Calculated properties

Task: estimate the r2SCAN result for RbKHgBr4 [Cmcm].
Answer: volume 41.2 A^3/atom

Q: What does r2SCAN give for Sc3TiCu2Si3 [Amm2]?
A: The volume is 16.3 A^3/atom.

Experimentally, Ba3Er4O9 (R3) has a volume of 16.76 Å³/atom (diffraction).
Q: What does r2SCAN give for Ba3Er4O9 [R3]?
A: The volume is 16.5 A^3/atom.

Task: estimate the r²SCAN+U result for MgNiO2 [P4/mmm].
Answer: volume 9.2 A^3/atom

Measurements on BaCoO3 (P-6m2) find a volume of 13.11 Å³/atom (diffraction).
Q: What does r2SCAN give for barium cobaltate [R-3m]?
A: The volume is 12.5 A^3/atom.

Q: What does PBE give for ErIr4B4 [P42/n]?
A: The volume is 12.8 A^3/atom.

Task: estimate the r²SCAN+U+rVV10 result for Rb2CoPdCl6 [P4/mmm].
Answer: volume 23.8 A^3/atom

Q: What does r²SCAN+rVV10 give for Hg3AuO2Br [Cc]?
A: The volume is 22.4 A^3/atom.

Q: What does r²SCAN+U+rVV10 give for CsMnBrCl3 [Cmcm]?
A: The volume is 30.3 A^3/atom.

When BeSO4 (I-4) is measured, the volume is 11.59 Å³/atom (diffraction).
Q: What does r2SCAN give for beryllium sulphate [Cc]?
A: The volume is 11.9 A^3/atom.

Task: estimate the HSE06 result for Rb6TaNbSe8 [F-43m].
Answer: volume 74.0 A^3/atom

Q: What does PBE give for LiSr2AlSi2 [P-4m2]?
A: The volume is 23.7 A^3/atom.

Experiment gives Li2MnO3 (C2/m) a volume of 8.32 Å³/atom (diffraction).
Q: What does PBE give for layered Li2MnO3 [C2/m]?
A: The volume is 8.4 A^3/atom.

Q: What does r²SCAN+U give for Ni7O8 [P4/mmm]?
A: The volume is 9.4 A^3/atom.

Q: What does r²SCAN+rVV10 give for Li2CrTiO4 [Imma]?
A: The volume is 8.8 A^3/atom.

Task: estimate the r²SCAN+rVV10 result for ordered Rb0.8Li0.2Cl [P4/m].
Answer: volume 28.2 A^3/atom

Task: estimate the HSE06 result for Sr3Lu8O15 [Cm].
Answer: volume 13.9 A^3/atom

In the lab, ScAlCO (R-3m) shows a volume of 11.55 Å³/atom (293 K, diffraction).
Q: What does r²SCAN+rVV10 give for ScAlCO [R-3m]?
A: The volume is 11.6 A^3/atom.

In the lab, CrBO3 (R-3c) shows a volume of 8.59 Å³/atom (diffraction).
Q: What does PBE give for chromium(III) borate [R-3c]?
A: The volume is 8.8 A^3/atom.

Task: estimate the r²SCAN+U result for Li5Fe3Si2O10 [P-1].
Answer: volume 8.6 A^3/atom

Q: What does r²SCAN+U give for Mn2MoO2(BO3) [Pbam]?
A: The volume is 11.0 A^3/atom.

Q: What does r²SCAN+rVV10 give for cubic perovskite caesium magnesium fluoride?
A: The volume is 14.5 A^3/atom.

Task: estimate the r2SCAN result for BaSr2Ag3P3 [P63/mcm].
Answer: volume 24.3 A^3/atom

Task: estimate the r2SCAN result for MnPtBeGa [I-4m2].
Answer: volume 13.0 A^3/atom

Task: estimate the PBE result for CaY2H6 [Immm].
Answer: volume 12.2 A^3/atom

Task: estimate the r2SCAN result for RbUN2 [Imma].
Answer: volume 20.0 A^3/atom

Task: estimate the r2SCAN result for SrB2O3F2 [P21].
Answer: volume 9.9 A^3/atom

Q: What does r2SCAN give for PbLuO2Cl [P21/m]?
A: The volume is 19.3 A^3/atom.

Task: estimate the r2SCAN result for ThCo2B6 [Immm].
Answer: volume 9.2 A^3/atom

Task: estimate the r²SCANh result for Be3B14 [P1].
Answer: volume 7.1 A^3/atom

Task: estimate the r2SCAN result for ScMnCo2 [Fm-3m].
Answer: volume 13.2 A^3/atom

Q: What does r2SCAN give for K3Sc2Bi3 [Pmmn]?
A: The volume is 38.1 A^3/atom.